Calculated properties

At the DFT-PBE level, trigonal InAl2P2Sb (P3m1) shows an enthalpy of formation of -0.32 eV/atom.
According to DFT (LDA), a sheet of WZrTiS6 has a DOS near E_F (about ±0.2 eV) of 0.591 states/eV per atom.
In experiments on GaN (P63mc) at ambient pressure, the volume is 11.52 Å³/atom (diffraction). At the Tersoff (force field) level, wurtzite GaN (P63mc) (at 7.5 GPa) shows an average volume per atom of 11.0 Å³/atom.
According to PBE+U, monoclinic K2Na6Ni5O10 (Cm) has an enthalpy of formation of -1.32 eV/atom.